Calculated properties

Q: What does r2SCAN give for CaAuPb2 in P4/nmm?
A: The atomic volume is 27 Å^3/atom.

Task: estimate the PET-OMat-S+D3(BJ) (machine-learned potential) result for Ga6Te3SeS2 in Cm.
Answer: atomic volume 27 Å^3/atom

Task: estimate the PBEsol result for MgNi4Ag4 in I4/mmm.
Answer: atomic volume 14 Å^3/atom

Q: What does PBEsol give for Cu5Zn4In in P4/mmm?
A: The atomic volume is 13 Å^3/atom.

Q: What does HSE06 give for CoMg4 in Pm-3m?
A: The atomic volume is 22 Å^3/atom.

Q: What does PET-OMAD-S (machine-learned potential) give for Zn4Sn2SiGeN8 in Pm?
A: The atomic volume is 12 Å^3/atom.

Task: estimate the r²SCAN+D3(BJ) result for PdTa2S4Te2 in C2/m.
Answer: atomic volume 22 Å^3/atom

Q: What does MACE-MPA-0 (machine-learned potential) give for VW3Co4Ge4 in Pm?
A: The atomic volume is 13 Å^3/atom.

Task: estimate the PBEsol result for Ba2YS3 in C2/m.
Answer: atomic volume 27 Å^3/atom

Q: What does EAM (force field) give for Fe6CoPt in P4/mmm?
A: The atomic volume is 11 Å^3/atom.

Q: What does PBEsol give for Hg6Zn3Cd3Se4Te8 in C2?
A: The atomic volume is 31 Å^3/atom.

Q: What does PBEsol give for ScNiSi in Imma?
A: The atomic volume is 14 Å^3/atom.
As measured, ScNiSi (Pnma) has a volume of 14.81 Å³/atom (diffraction).

Task: estimate the PET-OMat-S (machine-learned potential) result for MoW2Pt6Cu3 in Cmmm.
Answer: atomic volume 15 Å^3/atom

Task: estimate the PET-OMAD-S (machine-learned potential) result for CuGa2S3I in P1.
Answer: atomic volume 22 Å^3/atom

Task: estimate the PET-OMat-S (machine-learned potential) result for Zr3TaW8 in P3m1.
Answer: atomic volume 18 Å^3/atom

Task: estimate the MACE-MPA-0+D3(BJ) (machine-learned potential) result for Mg3CdHgSeTe4 in Cm.
Answer: atomic volume 33 Å^3/atom

Task: estimate the r2SCAN result for La2PdAgGe2 in P-6m2.
Answer: atomic volume 24 Å^3/atom

Task: estimate the r2SCAN result for Fe2AlB2 in P4/mbm.
Answer: atomic volume 9 Å^3/atom
As measured, Fe2AlB2 (Cmmm) has a volume of 9.28 Å³/atom (diffraction).

Q: What does GFN1-xTB (tight binding) give for GaAl3AsP2Bi in Cm?
A: The atomic volume is 25 Å^3/atom.

Task: estimate the PBEsol result for Ta2Nb2Ru in I4/mmm.
Answer: atomic volume 17 Å^3/atom

Task: estimate the SOGGA result for Sc2Co3Ga in P6_3/mmc.
Answer: atomic volume 14 Å^3/atom

Task: estimate the PBEsol result for Zr3ZnO in Cmcm.
Answer: atomic volume 16 Å^3/atom

Q: What does PBEsol give for Ba2HgPSb in P2_1/m?
A: The atomic volume is 34 Å^3/atom.

Task: estimate the PBEsol result for Au2C3Se3 in P-1.
Answer: atomic volume 19 Å^3/atom